First-principles data

compound, symmetry, case, method, remark, result, observed
ordered Sn1.5Ge0.5C, "P3m1, trigonal", -, PET-OMAD-S (machine-learned potential), -, mean atomic volume 19.6 Å^3/atom, -
rhombohedral GeSe, -, at a pressure of 2 GPa, r²SCAN, -, mass density 5.646 g/cm3; average nearest-neighbor distance 2.625 Å; shortest Ge–X distance (X any atom) 2.625 Å, GeSe (Pnma) at ambient pressure: density 5.6 g/cm³
MgPb3, "Pm-3m, cubic", -, MACE-MPA-0 (machine-learned potential), -, G_VRH 9.95 GPa; VRH-averaged elastic modulus E 27.56 GPa; elastic modulus C11 49.11 GPa; elastic modulus C12 35.66 GPa; elastic modulus C44 12.93 GPa; isotropic Poisson ratio (VRH) 0.386, -
zinc blende CdSe, -, -, LDA, -, lattice parameter a 6.016 Å; mass density 5.837 g/cm3; average nearest-neighbor distance 2.605 Å; shortest Se–neighbor distance in the first coordination shell 2.605 Å; longest Se bond length in the first coordination shell 2.605 Å, "a = 6.05 Å (sphalerite, 298 K), density 5.74 g/cm³ (zincblende, 300 K)"
MgO2, "P4_2/mnm, tetragonal", -, RPBE, -, ΔEf -0.75 eV atom⁻¹, MgO2 (Pa-3): formation enthalpy -2.152 eV/atom (298 K)
Mo3NbO8, "P2/m, monoclinic", -, PET-OMat-S (machine-learned potential), without LO-TO splitting, highest-frequency Γ mode without LO–TO splitting 665 1/cm, -
Mo2Se3Te, P3m1, -0.5% biaxial strain in the (0001) plane, PBE+D3(BJ), without LO-TO splitting, highest-frequency Γ mode without LO–TO splitting 344 1/cm, -
La2ScAlO6, I4/m, -, GGA-PBEsol, -, static dielectric constant ε0 33.7, -
AgLaO2, "R-3m, rhombohedral", at a pressure of 10 GPa, PET-OMAD-S (machine-learned potential), doubtful: it relaxed to a cell whose proportions differ from the given one's by over 8%, mean atomic volume 17.3 Å^3/atom, -
β′-NbRu, -, -, revPBE, -, "near-Fermi-level density of states (DOS, window half-width ≈ 0.2 eV) 1.161 states/eV per atom; average electron speed at the Fermi level 4.659 10⁵ m/s", -
BN, "Fmm2, orthorhombic", -2% uniaxial strain parallel to [010], PBE0, -, calculated smallest valence-to-conduction band gap at the same k-point 6.658 eV, "BN (hexagonal (layered), P63/mmc): smallest direct gap 6.42 eV (film, 300 K, photocurrent excitation spectroscopy)"
bcc Fe, Im-3m, at 2 GPa, GGA-PBE, -, "near-Fermi-level density of states (DOS, window half-width ≈ 0.2 eV) 0.966 states/eV per atom; average electron speed at the Fermi level 3.982 10⁵ m/s; DOS spin polarization near EF 46.16 %; G_VRH 88.54 GPa; VRH-averaged elastic modulus E 232.4 GPa; elastic modulus C11 297.6 GPa", "Fe (Im-3m) at ambient pressure: Young's modulus 211.4 GPa (293 K, soft iron); Fe (α bcc, Im-3m) at ambient pressure: shear modulus 82 GPa; Fe (α, Im-3m) at ambient pressure: C11 241 GPa (298 K)"